* InGaAsBi (space group Pmm2), (100) biaxial strain, ε = +2.4%: PET-MAD-S 1.6 (machine-learned potential) atomic volume 31 Å³ per atom
* 15R-SiC (space group R3m), (0001) biaxial strain, ε = +1.2%: revTPSS atomic volume 11 Å³ per atom [experiment: unstrained SiC (P3m1): volume = 10.33 Å³/atom (diffraction)]
* Nb2AsP (space group Cm), [100] axis strained uniaxially by -1.5%: r²SCAN atomic volume 17 Å³ per atom
* rock-salt EuS (space group Fm-3m), [111] axis strained uniaxially by +1.6%: GGA-PBE atomic volume 25 Å³ per atom [experiment: unstrained EuS (Fm-3m): volume = 26.58 Å³/atom (diffraction)]
* HfSnO4 (space group P4/mmm), at 8 GPa: PET-OMat-S+D3(BJ) (machine-learned potential) atomic volume 11 Å³ per atom
* Hf2N2S (space group P-3m1): SevenNet-0 (machine-learned potential) atomic volume 14 Å³ per atom
* Pb2ZrSnO6 (space group I4mm): GGA-PBEsol atomic volume 14 Å³ per atom
* SnGe3Si8 (space group P3m1), [0001] axis strained uniaxially by -1%: GGA-PBE atomic volume 22 Å³ per atom
* RbMoRuAs2 (space group I-4m2), [110] axis strained uniaxially by +1.6%: PET-OMAD-S (machine-learned potential) atomic volume 23 Å³ per atom
* SiGe3O8 (space group Immm), -2% biaxial strain in the (001) plane: LDA atomic volume 9 Å³ per atom
* V3MoO6 (space group R3), +1.2% uniaxial strain along [0001]: GGA-PBE (remark: doubtful) atomic volume 10 Å³ per atom
* CV2 (space group P-3m1): GGA-PBE atomic volume 11 Å³ per atom [experiment: CV2 (Pbcn): volume = 10.99 Å³/atom (diffraction)]